## IrPtAl2 (Fm-3m)
DFT (LDA) results
calculated band-gap energy: 0.00 eV

## BeHg3S4 (#121), -1% biaxial strain in the (001) plane
hybrid DFT (HSE06) results
calculated band-gap energy: 1.39 eV

## YTaN2 (#194), on the lattice of ScTaN2
DFT (r2SCAN) results
calculated band-gap energy: 0.00 eV

## Ag3PoF (#221)
HISS results
calculated band-gap energy: 0.00 eV

## KIn2F7 (Cmmm)
hybrid DFT (HSE06) results
calculated band-gap energy: 6.19 eV

## MgZnGe2As4 (#7)
PBEsol+U results
calculated band-gap energy: 0.46 eV

## CsHSe (#11)
hybrid DFT (HSE06) results
calculated band-gap energy: 3.71 eV

## Zr3Ti6CN2 (#12), +2.4% biaxial strain in the (001) plane, other dimensions held
DFT (PBEsol) results
calculated band-gap energy: 0.00 eV

## Ga3InN4 (R3m)
hybrid DFT (HSE06) results
calculated band-gap energy: 1.72 eV
expt.: Ga3InN4 (alloy, P63mc): band gap 2.55 eV (film, 105 nm, 295 K, optical transmission)

## TaWAl2 (Pm)
HSE03 results
calculated band-gap energy: 0.00 eV

## YAgSn2S4 (#10), -1% uniaxial strain along [001]
hybrid DFT (HSE06) results
calculated band-gap energy: 1.06 eV

## PbSnSSe (#10), +1.6% biaxial strain in the (010) plane, other dimensions held
hybrid DFT (HSE06) results
calculated band-gap energy: 0.21 eV

## Cu3AgIn (#8)
hybrid DFT (HSE06) results
calculated band-gap energy: 0.00 eV

## K2TlPO4 (#44)
DFT (PBEsol) results
calculated band-gap energy: 3.72 eV

## Mo3Pt (P2/m)
HSE12s results
calculated band-gap energy: 0.00 eV
expt.: Mo3Pt (phase not stated): band gap 0 eV (a metal, no gap)

## ruthenium monoboride (#187), +2.4% biaxial strain in the (11-20) plane
DFT (PBEsol) results
calculated band-gap energy: 0.00 eV

## Au3In (#123)
DFT (r2SCAN) results
calculated band-gap energy: 0.00 eV

## AgCd2TlSe4 (#121)
sX-LDA results
calculated band-gap energy: 0.67 eV

## La7YSe12 (#5)
hybrid DFT (HSE06) results
calculated band-gap energy: 2.59 eV

## Sc2InN3 (C2/m)
hybrid DFT (HSE06) results
calculated band-gap energy: 1.93 eV

## barium monosulfide (#160), on the lattice of SrS
hybrid DFT (HSE06) results
calculated band-gap energy: 2.90 eV
expt.: unstrained BaS (Fm-3m): band gap 4.0 eV

## ZnSc2GeN4 (#82)
WC results
calculated band-gap energy: 2.68 eV

## NaLiBe2Sb2 (#164), +3.6% uniaxial strain along [11-20], other dimensions held
hybrid DFT (HSE06) results
calculated band-gap energy: 1.28 eV

## HfZr2Se6 (P-31m)
GW (G0W0 from HSE06) results
calculated band-gap energy: 1.19 eV

## ZrAuGa2 (P4/mmm)
OFR2 results
calculated band-gap energy: 0.00 eV

## SrPb4Se5 (#71)
DFT (r2SCAN) results
calculated band-gap energy: 1.24 eV

## NaBVO4 (#82)
hybrid DFT (HSE06) results
calculated band-gap energy: 2.77 eV

## As4O5 (#11)
HSE06+D3(BJ) results
remark: doubtful: this method may have relaxed the cell to another structure than the given one
calculated band-gap energy: 3.19 eV

## ordered AlAs0.25Sb0.75 (#25)
LAK results
calculated band-gap energy: 1.41 eV

## Zr3MoIr2 (#65)
MS2 results
calculated band-gap energy: 0.00 eV

## Hf3S5Te (R3)
DFT (LDA) results
calculated band-gap energy: 0.62 eV

## ordered Ru5Si0.5Ge0.5 (#12)
AM05 results
calculated band-gap energy: 0.00 eV